With LDA, we obtain for orthorhombic TaLaTe₄ (Cmc2₁, #36) an electronic density of states near the Fermi level (within about 0.4 eV) of 0.439 states/eV per atom.

With LDA, we obtain for trigonal Zr₂VSe₆ (P-31m, #162) an electronic density of states near the Fermi level (within about 0.4 eV) of 0.507 states/eV per atom, a degree of spin polarisation around EF of 60.36 % and a max. atomic spin moment ms of 1.132 μ_B.

Calculations on orthorhombic Ta₃W (Immm, #71) with SG4 yield an electronic density of states near the Fermi level (within about 0.4 eV) of 1.055 states/eV per atom.

With r²SCAN, we obtain for hexagonal vanadium phosphide (VP) (P-6m2, #187) an electronic density of states near the Fermi level (within about 0.4 eV) of 0.444 states/eV per atom, a directionally averaged bare plasma frequency of 2.313 eV, an ωp (basal plane) of 2.043 eV, a Drude plasma frequency for light polarized along c of 2.774 eV, a (ρλ)_avg over directions of 30.97 10⁻¹⁶ Ω m² and an in-plane ρ0 × λ (⊥ c) of 36.31 10⁻¹⁶ Ω m².

Calculations on cubic TlPt₃ (Pm-3m, #221) with PBEsol yield an electronic density of states near the Fermi level (within about 0.4 eV) of 0.726 states/eV per atom, a shear modulus (VRH average) of 59.14 GPa, an aggregate Young's modulus Y (VRH) of 162.6 GPa, an ω_max(Γ) of the simulation cell of 172.9 1/cm, a νH of 0.375 and a vL (polycrystal) of 3.849 km/s.

With r²SCAN+SOC, we obtain for rhombohedral BiY₆O₁₂ (R-3, #148) (-0.8% [0001] uniaxial strain) an electronic density of states near the Fermi level (within about 0.4 eV) of 0.574 states/eV per atom, an E_strain of 0.588 meV per atom and an axial stress under uniaxial loading (tensile positive) of -1.708 GPa.

With rVV10, we obtain for monoclinic FeC₂N₂S₂ (C2/m, #12) (remark: not the ground state) an electronic density of states near the Fermi level (within about 0.4 eV) of 0.425 states/eV per atom, a degree of spin polarisation around EF of -73.68 % and a max. atomic spin moment ms of 3.235 μ_B. In experiments on FeC2N2S2 (C2/m), the ordered moment is 4.95 μB (for Fe, 10 K, neutron powder diffraction).

With AM05, we obtain for monoclinic Ni₅Co (P2/m, #10) an electronic density of states near the Fermi level (within about 0.4 eV) of 1.385 states/eV per atom, a degree of spin polarisation around EF of -69.70 % and a max. atomic spin moment ms of 1.690 μ_B.

With LDA, we obtain for trigonal Sn₆SSeTe₄ (P3m1, #156) (using the Ge₆SSeTe₄ cell parameters) (remark: doubtful) an electronic density of states near the Fermi level (within about 0.4 eV) of 0.199 states/eV per atom.

Calculations on TlSe-type GaInSe₂ (I4/mcm, #140) with LDA yield an electronic density of states near the Fermi level (within about 0.4 eV) of 0.115 states/eV per atom.

With r²SCAN, we obtain for orthorhombic Ni₂RhCo₃Al₂ (Fmmm, #69) (remark: doubtful: the cell isn't fully relaxed) an electronic density of states near the Fermi level (within about 0.4 eV) of 0.718 states/eV per atom, a degree of spin polarisation around EF of -60.89 %, an ω_max(Γ) of the simulation cell of 374.9 1/cm, a max. atomic spin moment ms of 2.030 μ_B and a mixing energy relative to AlCo₂Ni and AlRh₂Ni in the P4/mmm structure of 15.04 meV per atom.

Calculations on orthorhombic Ag₅ZnHf₆ (Cmm2, #35) with r²SCAN+rVV10 yield an electronic density of states near the Fermi level (within about 0.4 eV) of 0.450 states/eV per atom.

With LDA, we obtain for La2W4SiGe3C2 (I4mm) (+0.8% uniaxial strain along [110]) an electronic density of states near the Fermi level (within about 0.4 eV) of 0.477 states/eV per atom.

With BEEF-vdW, we obtain for tetragonal CoRuZrSc (P4mm, #99) an electronic density of states near the Fermi level (within about 0.4 eV) of 0.521 states/eV per atom.

With r²SCAN+rVV10, we obtain for rhombohedral SnIn₅Ni₆ (R32, #155) an electronic density of states near the Fermi level (within about 0.4 eV) of 0.498 states/eV per atom.

Calculations on orthorhombic Pb₅InFe₆ (Imm2, #44) with SOGGA11 yield an electronic density of states near the Fermi level (within about 0.4 eV) of 0.880 states/eV per atom, a degree of spin polarisation around EF of -30.40 %, a max. atomic spin moment ms of 2.234 μ_B and a mixing energy relative to FeIn and FePb in the P6/mmm structure of -16.69 meV per atom.

With PBEsol, we obtain for Ca2Pt5AuAl4 (Cmmm) (+1.5% uniaxial strain along [001]) (remark: doubtful) an electronic density of states near the Fermi level (within about 0.4 eV) of 0.321 states/eV per atom and an E_strain of 2.725 meV per atom.

Calculations on Pd3FeAg2 (P4/mmm) with rVV10 yield an electronic density of states near the Fermi level (within about 0.4 eV) of 0.670 states/eV per atom, a degree of spin polarisation around EF of -48.33 % and a max. atomic spin moment ms of 3.092 μ_B.

Calculations on monoclinic Pb₃Nb₂TiMg₆ (C2/m, #12) with r²SCAN yield an electronic density of states near the Fermi level (within about 0.4 eV) of 0.574 states/eV per atom, an ω_max(Γ) of the simulation cell of 294.7 1/cm and a mixing energy relative to Mg₂TiPb and Mg₂NbPb in the P4/mmm structure of -1.897 meV per atom.

With HSE06, we obtain for tetragonal PtPd₂Fe (P4/mmm, #123) an electronic density of states near the Fermi level (within about 0.4 eV) of 0.399 states/eV per atom, a degree of spin polarisation around EF of -39.52 %, a max. atomic spin moment ms of 3.830 μ_B and a mixing energy relative to FePt₃ and FePd₃ in the Pm-3m structure of -1.894 meV per atom.

Calculations on triclinic Au₂P₂Se₃S (P1, #1) with r²SCAN+D3(BJ) yield an electronic density of states near the Fermi level (within about 0.4 eV) of 0.161 states/eV per atom, an ω_max(Γ) of the simulation cell of 513.5 1/cm and a mixing energy relative to AuPS₂ and AuPSe₂ in the Cm structure of 10.88 meV per atom.

With r²SCAN+rVV10, we obtain for orthorhombic Ni₄Y₂Si₂AsP (Amm2, #38) an electronic density of states near the Fermi level (within about 0.4 eV) of 0.474 states/eV per atom.

Calculations on tetragonal AgLu₂O₂ (I4/mmm, #139) with r²SCAN yield an electronic density of states near the Fermi level (within about 0.4 eV) of 0.160 states/eV per atom and an ω_max(Γ) of the simulation cell of 624.0 1/cm.

With r²SCAN, we obtain for Cu3InGa2Te6 (Cm) an electronic density of states near the Fermi level (within about 0.4 eV) of 0.155 states/eV per atom, a shear modulus (VRH average) of 21.30 GPa, an aggregate Young's modulus Y (VRH) of 56.02 GPa, an ω_max(Γ) of the simulation cell of 229.4 1/cm, a mixing energy relative to CuGaTe₂ and CuInTe₂ in the R3m structure of 0.225 meV per atom and a νH of 0.315.